Calculated properties

DFT-PBEsol run on Pt2GeSi (P21, no. 4) finished: formation energy = -0.46 eV atom⁻¹
r2SCAN+rVV10 run on CoAuSi2 (Pmn21, no. 31), (100) surface, 5.2 Å thick layer finished: theoretical band-gap energy = 0.00 eV
DFT-HSE06 run on tin disulfide, isolated sheet finished: VBM depth below vacuum = 7.36 eV
PW91 run on L12 Fe3Pt (Pm-3m, no. 221), (111) surface, 8.6 Å thick layer finished: density of states within about 0.2 eV of the Fermi energy = 1.246 states/eV per atom, near-E_F spin polarization = -72.54 %, maximum atom-resolved spin moment = 2.817 Bohr magnetons
MACE-MPA-0 (machine-learned potential) run on CoPtSi2 (P21, no. 4), (001) surface, 4.7 Å thick layer finished: E_surf = 0.81 J/m^2
DFT-HSE06 run on TiCrCN (R3m, no. 160) (remark: not the ground state) finished: maximum atom-resolved spin moment = 2.287 Bohr magnetons
DFT-PBEsol run on TiCoSi (P-62m), (10-10) surface, 5.2 Å film finished: density of states within about 0.2 eV of the Fermi energy = 1.228 states/eV per atom
DFT-PBEsol run on W4Ag (I4/mmm, no. 139) finished: lowest zone-center optical phonon frequency (negative if imaginary) = 95.64 cm-1
DFT-PBE run on Li2TaNbO6 (R3, no. 146), zirconium-for-niobium substitution, 1 out of 4 finished: substitution energy = 0.86 eV
HSE06@PBE run on beta-gallium oxide, (100) surface, 5.9 Å thick layer finished: theoretical band-gap energy = 4.16 eV; vs observed: bulk Ga2O3 (β, C2/m): optical gap 4.7 eV (single crystal, (100) face, UV transmission)
PW91 run on Al3Ni2, (0001) surface slab, ca. 10 Å thick finished: density of states within about 0.2 eV of the Fermi energy = 0.244 states/eV per atom
PBE0@PBE run on tetradymite-type Bi2Se2Te, isolated sheet, thickness of 2 layers finished: theoretical minimum direct band gap = 1.713 eV; vs observed: bulk Bi2Se2Te (alloy, R-3m): band gap 0.25 eV (ARPES at 10-80 K)
rev-vdW-DF2 run on PbBi2Se4 (R-3m, no. 166), isolated sheet, 1 ML finished: electron affinity (EA) = 5.23 eV
rSCAN run on CdPO3, isolated sheet finished: electron affinity (EA) = 5.85 eV
PET-OMAD-S (machine-learned potential) run on GeSi3 (P2/m, no. 10), aluminum-for-silicon substitution (next to 1 Ge and 3 Si), 1 out of 24 finished: substitution energy = 0.48 eV
DFT-PBE run on C15 TiCo2 (Fd-3m) finished: density of states within about 0.4 eV of the Fermi energy = 1.405 states/eV per atom
PBE+D3(BJ) run on NbSeTe (P3m1, no. 156), neutral selenium vacancy (site 3 of 4), 36-atom cell, μ_i = μ_i(pure element) finished: E_form = 2.77 eV
r2SCAN+rVV10 run on bcc tantalum, (110) surface, 7.0 Å thick layer finished: electron work function = 4.94 eV; vs observed: work function 4.8 eV (single crystal, (110) face, linear temperature fit extrapolated to 0 K, thermionic emission)
DFT-PBEsol run on GeSi7 (P1, no. 1), neutral silicon vacancy (site 3 of 7), in the germanium-rich limit, using a cell of 32 atoms finished: E_form = 3.08 eV
rVV10 run on stishovite (silica) (P42/mnm, no. 136), (110) surface, 11.9 Å thick layer finished: VBM depth below vacuum = 8.08 eV; vs observed: SiO2 (amorphous): ionisation energy 9.4 eV
DFT-PBEsol run on Ag2CuAl (P3m1, no. 156) (remark: doubtful) finished: average band velocity magnitude at E_F = 9.290 10⁵ m/s
DFT-PBEsol run on In3P2Sb (P3m1, no. 156), neutral indium vacancy (next to 3 P and 1 Sb), +2% biaxial strain in the (0001) plane (cubic {111}), 24-atom supercell, referenced to the pure elements (remark: doubtful) finished: E_form = 2.37 eV
DFT (LDA) run on SrGaAl (P-6m2) finished: density of states within about 0.2 eV of the Fermi energy = 0.524 states/eV per atom, average band velocity magnitude at E_F = 4.717 10⁵ m/s
DFT-PBEsol run on Y2Sc2Si3 (P-6m2, no. 187), germanium-for-silicon substitution (8-fold site), 1 out of 12 finished: lattice parameter along the a axis = 4.713 Å, unit cell dimension c = 8.968 Å, average bond length at the dopant site (8 nearest neighbors) = 2.916 Å, atomic volume change ΔΩ/Ω_0 = 0.256 %